Simulation summary

Formula; Space group; Case; experimental value; Method; Remark; Result
Sn5SSe3Te; R3m; +1.5% [0001] uniaxial strain; -; SevenNet-l3i5 (machine-learned potential); -; min. optical phonon freq. at Γ (imag. as negative) 30.56 1/cm
defect chalcopyrite MnGa2Se4; -; biaxially strained by -1.2% in the (001) plane; -; HSE06; -; min. optical phonon freq. at Γ (imag. as negative) 74.29 1/cm
Ta2W5; R-3m; -; -; r2SCAN; -; "basal-plane ρe-ph at 300 K 4.572 uOhm cm; c-axis electron-phonon resistivity at 300 K 5.436 uOhm cm; EPC constant λ 0.173; electronic MFP λe (T = 300 K) 24.19 nm"
Mo3S2Te4; P3m1; -; -; vdW-DF3-opt2; -; cell volume per atom 22.7 A^3/atom
Pb2Si3; R-3m; -; -; r2SCAN; "metallic, and in good metals electrons carry most of the heat; the lattice part leaves out scattering by electrons, so may be too high"; "min. optical phonon freq. at Γ (imag. as negative) 28.95 1/cm; direction-averaged lattice contribution to the thermal conductivity at 300 K 14.59 W/m-K; κ_lat ⊥ c at 300 K 17.29 W/m-K; κL along the c axis at 300 K 9.199 W/m-K; direction-averaged lattice contribution to the thermal conductivity at 300 K with every element isotopically pure 14.84 W/m-K"
InAlAsBi; Pmmn; -; -; PET-OMAD-S (machine-learned potential); -; "modulus of rigidity (Hill average) 19.15 GPa; isotropic Young's modulus in the Voigt–Reuss–Hill (VRH) scheme 51.54 GPa; Poisson's ratio from the Hill-averaged bulk and shear moduli 0.346; longitudinal sound speed in the polycrystalline material 3.315 km s⁻¹; S-wave velocity of the polycrystalline material 1.609 km s⁻¹; elastic-constant Debye temperature TD 186.9 K"
Al2B6N5P3; P3m1; biaxially strained by -1.5% in the (0001) plane; -; PBEsol; -; min. optical phonon freq. at Γ (imag. as negative) 82.73 1/cm
TiNb; Fd-3m; -; -; PET-OMAD-S (machine-learned potential); -; cell volume per atom 16.9 A^3/atom
Cs4AuCuAs2; C2/m; -; -; PBEsol; -; cell volume per atom 33.9 A^3/atom
RbPbIrH6; P3m1; -; -; DD-r2SCANH; -; computed min. direct gap 3.827 eV
La2AgIn3; P3m1; at 4.5 gigapascals; -; PBEsol; -; cell volume per atom 24.9 A^3/atom
ordered Ga0.2Al0.8As; I-4m2; -; -; mBJ; doubtful; electron band mass 0.38 m_e
Al2O3; Cmc21; -; Al2O3 (R-3c): band gap 8.8 eV; DD-r2SCANH; -; computed min. direct gap 8.432 eV
Ga3AlNAs3; Pmm2; -; -; r2SCAN; -; "ρ_calc 5.075 g/cm3; mean nearest-neighbour distance 2.299 Å; lattice parameter a 3.814 Å; unit-cell parameter b 3.818 Å; length of lattice vector c 10.67 Å; mean distance between the arsenic site and the 4 closest atoms 2.408 Å"
RhNiCuAl3; Amm2; -; -; PBEsol; -; cell volume per atom 13.0 A^3/atom
VAu; P4/nmm; at 16 GPa; -; HSE12s; "doubtful; without LO-TO splitting"; highest Γ-point phonon frequency 286 1/cm
Rb2ScInI2Br4; P-1; -; -; PET-OMAD-S (machine-learned potential); -; "S-wave velocity of the polycrystalline material 1.063 km s⁻¹; elastic-constant Debye temperature TD 106.2 K"
ZnGa2SnAs4; I-42m; -; -; LDA; -; enthalpy of formation -0.23 eV/atom
AgCu2Pt; P-6m2; -; -; EAM (force field); -; bulk modulus B0 107 GPa
NiGeO3; R3c; -; -; PET-OMat-S (machine-learned potential); not the ground state; min. optical phonon freq. at Γ (imag. as negative) 184.1 1/cm
Au3NbSe4; P-43m; -; -; HSE06; -; min. optical phonon freq. at Γ (imag. as negative) 32.57 1/cm
InAl2NAs2; Cm; at 12 gigapascals; -; PBEsol; -; cell volume per atom 17.2 A^3/atom
Cu2HOCl; P4mm; -; -; rVV10; -; min. optical phonon freq. at Γ (imag. as negative) -44.97 1/cm
KLi2AsBr6; R-3; -; -; PBEsol; -; static dielectric constant ε0 10.4
ZnSnBi2; R3m; -; -; HSE06; -; computed energy gap 0.00 eV
Ca2InGaN2; P4mm; at 3 gigapascals; -; PBEsol; without LO-TO splitting; highest Γ-point phonon frequency 706 1/cm
CaLa2SnO6; R3; -; -; r2SCAN; -; cell volume per atom 14.5 A^3/atom
TiNi4Cu; F-43m; -; -; r2SCAN; doubtful; electronic density of states near the Fermi level (within about 0.2 eV) 0.578 states/eV per atom
SiO2; Ama2; -; SiO2 (quartz, P3121): band gap 9.0 eV (approximate); DD-RSH-CAM; -; computed energy gap 11.08 eV
Li3VSe2Te2; Cmm2; -; -; HISS; -; "S-wave velocity of the polycrystalline material 1.212 km s⁻¹; elastic-constant Debye temperature TD 125.9 K"
Pd8Te; I4/mmm; -; -; PET-OMat-S (machine-learned potential); -; min. optical phonon freq. at Γ (imag. as negative) 61.82 1/cm
SrInO6I; P312; -; -; GAM; -; "orientationally averaged effective hole mass (harmonic average) 4.729 m_e; modulus of rigidity (Hill average) 39.91 GPa; isotropic Young's modulus in the Voigt–Reuss–Hill (VRH) scheme 103.1 GPa; C11 183.5 GPa; C12 89.14 GPa"